Crystal  Space group  Case  measured  Method  Remark  Result
CaGa4  I4/mmm  (100) surface, 8.6 Å film  -  r²SCAN+D3(BJ)-ATM  doubtful: it includes the strain energy of another functional's geometry  surface energy 0.88 J/m2
RbEuS2  R-3m  As substituting for S, 1 in 14  -  HSE06  doubtful: the run may have ended in a false, metastable or unconverged electronic or spin state  substitution energy 3.35 eV
Zn2IrMg  I4/mmm  -  -  LDA  doubtful: it includes the strain energy of another functional's geometry  formation energy -0.30 eV/atom
RbSnCl3  P21/m  (100) surface, 5.5 Å film  -  HSE06  -  electron affinity 2.52 eV
Fe2Ir  Cmcm  (001) surface, 10.1 Å film  -  PBEsol  not the ground state; doubtful  surface energy 2.67 J/m2
CsIBr2(10-10)  R-3m  7.4 Å film  -  PBEsol  -  electron affinity 4.04 eV
Ga3InSe4  P2/m  -  -  r²SCAN+D3(BJ)  -  hole mass (harmonic mean over directions) 0.294 m_e
α-B  R-3m  Be on a lattice site (Be_{B}) (6-fold site), 1 in 48  undoped B (phase not stated): band gap 1.55 eV (298 K)  GW (G₀W₀@r²SCAN)  -  calculated widest gap near the Fermi level 1.172 eV; calculated gap between filled and empty levels 0.361 eV
Al2Ga3Sb5(100)  C2  19.4 Å film  Al0.4Ga0.6Sb (alloy, F-43m): band gap 1.16 eV (300 K, cast ingot, p-type 8.6e17 to 2.8e18 cm-3, optical)  SOGGA  -  calculated smallest direct gap 0.653 eV
InGa5P5As  Cm  Sn substituting for P (site 5 of 5), 1 in 15  -  HSE06  doubtful: it includes the strain energy of another functional's geometry  substitution energy 1.93 eV
SnS(100)  I4/m  11.1 Å film  SnS (orthorhombic (GeS-type, Pnma)): electron affinity 3.78 eV ((100) face, photoemission plus optical absorption)  HSE06  -  electron affinity 3.61 eV
Ni2CoV3Si3  P3m1  substitutional Ga on the Si site (Ga_{Si}) (site 2 of 3), 1 in 12  -  r²SCAN  doubtful: the cells may be in different spin or electronic states, so their differences needn't come from the stated change  substitution energy -0.22 eV
GaCuAu2Sc4  R-3m  substitutional Sn on the Ga site (Sn_{Ga}), 1 in 4  -  PBEsol  -  density of states within about 0.4 eV of the Fermi level 0.827 states/eV per atom
PtPdAl  Pnma  Zn substituting for Al, 1 in 8  -  SG4  -  density of states within about 0.4 eV of the Fermi level 0.349 states/eV per atom
RhNb  P4/mmm  substitutional W on the Nb site (W_{Nb}), 6.25% W  -  PBEsol  -  density of states within about 0.4 eV of the Fermi level 0.809 states/eV per atom
GaInZnSe3Te  P1  neutral Ga-on-Te antisite defect (Ga_{Te}), 35-atom cell  -  RS-DDH  doubtful  calculated widest gap near the Fermi level 0.877 eV
CuFe2S3  Pnma  neutral H interstitial, 24-atom cell  -  BEEF-vdW  -  density of states within about 0.4 eV of the Fermi level 0.681 states/eV per atom; spin polarisation near the Fermi level -3.98 %; net spin moment of the cell 2.134 μB; largest spin moment on one atom 0.494 μB
PtY5S4(100)  I4/mmm  3.9 Å film  -  HSE06  -  work function 3.01 eV
Ni3CoFe(001)  Cmcm  5.2 Å film  -  PBEsol  -  surface energy 2.80 J/m2
CeSi2  I4_1/amd  substitutional Al on the Si site (Al_{Si}), 1 in 20  -  PBEsol  -  density of states within about 0.4 eV of the Fermi level 2.099 states/eV per atom
Ag11NaSb4O16  P2  -  -  HISS  doubtful: it includes the strain energy of another functional's geometry  energy of mixing from Ag3SbO4 and Na3SbO4 in the P4122 structure -0.467 meV/atom
CsCl-type CoSi  Pm-3m  -  -  PBEsol+SOC  -  density of states within about 0.4 eV of the Fermi level 0.695 states/eV per atom; largest spin moment on one atom 0.501 μB; largest orbital moment on one atom, in size 0.013 μB
Ti4C3N  Pm-3m  neutral Ti vacancy (V_{Ti}) (next to 6 C), 32-atom cell  -  LAK  -  density of states within about 0.4 eV of the Fermi level 0.245 states/eV per atom
BaCa2Br6  P-31m  -  -  PET-OMat-S (machine-learned potential)  -  bulk modulus 19 GPa
Sr2N2F  C2/c  -  -  PET-MAD-S 1.6 (machine-learned potential)  without LO-TO splitting  highest zone-center phonon 1195 cm-1
AuAgCs8Br6  Immm  -  -  PBEsol  doubtful  hole mass (harmonic mean over directions) 1.711 m_e
Y2C electride(10-11)  R-3m  15.2 Å film  Y2C (R-3m): work function 2.9 eV (polycrystal, photoelectron spectroscopy)  WC  -  work function 1.73 eV
GaMnLa3S7  P6_3  neutral O interstitial (O_{i}), 24-atom cell  -  r²SCAN  not the ground state  net spin moment of the cell 10 μB; largest spin moment on one atom 4.397 μB
AuPb3  I-42m  (110) surface, 8.5 Å film  bulk AuPb3 (tetragonal, I-42m): band gap 0 eV (a metal, no gap)  HSE06  -  calculated band gap 0.00 eV
SnAlBaH  -  (11-20)-cut slab, about 11 Å thick (on the ordered crystal's own axes), with I for the outermost H  -  LDA  -  electron affinity 4.05 eV
Zn2CuPd9  P4/mmm  substitutional Ga on the Zn site (Ga_{Zn}), 1 in 8  -  PBEsol  -  density of states within about 0.4 eV of the Fermi level 0.843 states/eV per atom
K2GeF6(110)  Fm-3m  5.8 Å film  -  r²SCAN+D3(BJ)  -  electron affinity 1.56 eV